Calculated properties

* GeSi₃Sn in R3m, rhombohedral: AM05 (remark: doubtful: it includes the strain energy of another functional's geometry) ΔHf 0.10 eV atom⁻¹
* Sr₂PtH₄ (strontium platinum hydride) in I4/mmm, tetragonal: LDA+SOC volume 13.5 A^3/atom
* MgZrZn₂ intermetallic in Amm2, orthorhombic: PET-OMAD-S (machine-learned potential) (remark: without LO-TO splitting) highest phonon wavenumber at q = 0 (without LO–TO splitting) 247 cm^-1
* AgAl₇ intermetallic in P2/m, monoclinic: EAM (force field) lowest zone-centre optic mode frequency (negative when imaginary) 68.56 cm^-1
* tetragonal β-Bi₂O₃: DFT-PBEsol volume 16.9 A^3/atom; vs lab value: volume = 16.91 Å³/atom (diffraction)
* Y₂In₃Ga₃N₈ (yttrium indium gallium nitride) in P3m1, trigonal: DFT-PBEsol volume 14.5 A^3/atom
* Pb4CdSTe4 in R-3m: DFT-HSE06 volume 31.5 A^3/atom
* ScZr₂MgN (scandium zirconium magnesium nitride) in P4/mmm, tetragonal, under biaxial strain of +1.6% in the (001) plane: HISS theoretical E_gap 0.00 eV
* Rb2HfCl2I4 in C2/m: B3LYP theoretical E_gap 3.49 eV
* BaZn₃ intermetallic in P4/mmm, tetragonal: MS-PBEl electronic density of states near the Fermi level (within about 0.2 eV) 0.597 states/eV per atom
* InSn intermetallic in P4/mmm, tetragonal, +1% uniaxial deformation along [100]: SevenNet-0 (machine-learned potential) strain energy 0.094 meV/atom, axial stress under uniaxial loading (tensile positive) 0.101 GPa
* NaIrTe2 in P63/mmc, -1.5% biaxial strain in the (0001) plane: DFT-r2SCAN (remark: without LO-TO splitting) highest phonon wavenumber at q = 0 (without LO–TO splitting) 189 cm^-1
* Lu2O3 in C2/m: HSE06+BSE n_BSE(589 nm) 2.109; vs lab value: Lu2O3 (Ia-3): refractive index = 1.9349 (single crystal, at 589.3 nm, small-prism refractometry)
* SrCaF₂ (strontium calcium fluoride) in R3̄m, rhombohedral: PET-MAD-S 1.6 (machine-learned potential) volume 23.0 A^3/atom
* BaSrHgAs2 in Cmc21, on the lattice of BaSrHgP2: DFT-PBEsol (remark: without LO-TO splitting) highest phonon wavenumber at q = 0 (without LO–TO splitting) 190 cm^-1
* TiAgAu intermetallic in I4mm, tetragonal: MN15-L electronic density of states near the Fermi level (within about 0.2 eV) 0.466 states/eV per atom, mean Fermi speed 3.689 10⁵ m/s, spin polarisation in the vicinity of the Fermi level 35.84 %, maximum local spin moment 0.574 Bohr magnetons
* La₃AuS₆ (lanthanum gold sulfide) in P1̄, triclinic, (001) in-plane biaxial strain of -3.6%, no out-of-plane cell relaxation: DFT-HSE06 average nearest-neighbor distance ⟨dNN⟩ 2.554 Å, minimum first-shell coordination distance d_min of S 2.327 Å, longest S bond length in the first coordination shell 2.841 Å
* CsK₂Ag₃Sb₂ (cesium potassium silver antimonide) in R3̄m, rhombohedral: DFT-PBEsol lowest zone-centre optic mode frequency (negative when imaginary) 48.27 cm^-1
* As₂In₅N₂P in Cm, monoclinic: DFT-r2SCAN lowest zone-centre optic mode frequency (negative when imaginary) 45.88 cm^-1
* BeMgPbSnTe₄ in P2/m, monoclinic: DFT-r2SCAN ΔHf -0.34 eV atom⁻¹
* BCuS₂ in I4̄2d, tetragonal, -1% uniaxial deformation along [110]: DFT-PBEsol strain energy 0.845 meV/atom, axial stress under uniaxial loading (tensile positive) -1.980 GPa
* SrPdAg₄ intermetallic in F4̄3m, cubic: DFT-PBEsol orientationally averaged unscreened plasma frequency 4.766 eV, direction-averaged resistivity scaling figure of merit (ρ0λ) 17.81 10⁻¹⁶ Ω m², Poisson's ratio from the Hill-averaged bulk and shear moduli 0.352, longitudinal wave speed cL in a polycrystal 3.751 km s⁻¹, transverse sound velocity vt of the polycrystalline aggregate 1.791 km s⁻¹, elastic Debye temperature θD 223.2 K
* As₂CuO₂Y₂Zn in P4̄m2, tetragonal, under biaxial strain of +1.6% in the (110) plane: DFT-PBEsol lowest zone-centre optic mode frequency (negative when imaginary) 51.96 cm^-1
* ilmenite-type CaO₃Sn, -2% uniaxial deformation along [112̄0]: DFT-HSE06 volume 13.3 A^3/atom; vs lab value: unstrained CaO3Sn (R-3): volume = 13.29 Å³/atom (diffraction)